Computed values

Q: What does PBE+D3(BJ) give for a freestanding sheet of ordered Hf₀.₆Zr₀.₄S₂ (No. 12) (1 ML)?
A: The formation energy per atom is -1.6 eV per atom.

Q: What does optB88-vdW give for a B-for-N substitution (B_N) (site 1 of 2) in Hf₄CN₃ (No. 166) (16.7% B substitution)?
A: The mean density of states in a window of roughly ±0.4 eV centred on EF is 0.283 states/eV per atom.

Task: estimate the DFT (PBE) result for neutral P on the Fe site (P_Fe) in marcasite-type FeP₂ (No. 58) (24-atom supercell, P-rich conditions).
Answer: E_form 2.3 eV

Task: estimate the rev-vdW-DF2 result for the (10-10) surface of Ti (P6/mmm) (14.5 Å film).
Answer: mean density of states in a window of roughly ±0.2 eV centred on EF 1.212 states/eV per atom

Task: estimate the MACE-MPA-0 (machine-learned potential) result for Al₃Rh₂Ru (No. 164).
Answer: formation energy per atom -1.0 eV per atom

Task: estimate the DFT (PBE) result for Ti₃CN₂ (No. 71).
Answer: mean density of states in a window of roughly ±0.2 eV centred on EF 0.360 states/eV per atom

Task: estimate the DFT (PBEsol) result for Ga₂Sc₂Mg (No. 127).
Answer: atomic volume 19 Å3/atom
Experiment gives Ga2Sc2Mg (P4/mbm) a volume of 20.07 Å³/atom (293 K, diffraction).

Task: estimate the DFT (PBE) result for a ZnSiN₂(11-20) slab (No. 156) (6.2-Å-thick slab).
Answer: ionization potential (IP) 5.4 eV

Q: What does PET-OMAD-S (machine-learned potential) give for α-SnS?
A: The atomic volume is 23 Å3/atom.
In the lab, it shows a volume of 24.19 Å³/atom (diffraction).

Q: What does PW91 give for a neutral Se vacancy defect (Vac_Se) (next to 1 Hf and 2 Zr) in a sheet of TaZrHfSe₆ (27 atoms per supercell)?
A: The work function is 5.0 eV.

Q: What does DFT (PBEsol) give for an ordered Ge₀.₅Si₀.₅O₂(100) slab (No. 113) (4.3-Å-thick slab)?
A: The ionization potential (IP) is 8.7 eV.

Q: What does DFT (PBEsol) give for a Fe₂Sr₃O₅(010) slab (No. 71) (5.7-Å-thick slab)?
A: The magnetization M is 0.7 Bohr magnetons per atom.

Task: estimate the DFT (PBE) result for ordered W₀.₅Mo₀.₅Te₂ (No. 59).
Answer: calculated bandgap 0.9 eV

Task: estimate the DFT (PBEsol) result for a vacancy-ordered double perovskite SnRb₂Br₆(111) slab (12.7-Å-thick slab).
Answer: ionization potential (IP) 6.3 eV

Task: estimate the PBE+D3(BJ) result for a sheet of ScVAs2Br2 (Pm) (1 layer) (remark: doubtful).
Answer: conduction band minimum below the vacuum level 4.8 eV

Q: What does DFT (PBE) give for ordered Si₂.₅Ge₀.₅N₄ (No. 82)?
A: The atomic volume is 10 Å3/atom.